DFT results

cubic CaTiO3 [Pm-3m]
functional: HSE06+D3(BJ)-ATM
calculated smallest direct gap: 3.903 eV
measured: CaTiO3 (orthorhombic perovskite, Pnma): smallest direct gap = 3.5 eV (Gamma-Gamma, approximate)

ScPb₂NbO₆ [Amm2, no. 38]
functional: r2SCAN meta-GGA
volume: 14.0 A^3/atom

Gd₂GeSi [Amm2, no. 38], under biaxial strain of -1.6% in the (001) plane
functional: DFT (PBEsol)
lattice constant a: 3.821 Å
lattice parameter b: 4.202 Å
lattice parameter c: 10.72 Å
mass per unit volume: 8.009 g cm⁻³
average distance from each atom to its closest neighbor: 2.724 Å
shortest bond length from Si to its first coordination sphere: 2.521 Å

Heusler FeCo₂Ge [Fm-3m, no. 225]
functional: DFT (PBE)
lattice constant a: 5.736 Å
mass per unit volume: 8.668 g cm⁻³
average distance from each atom to its closest neighbor: 2.484 Å
measured: a = 5.743 Å (powder X-ray diffraction)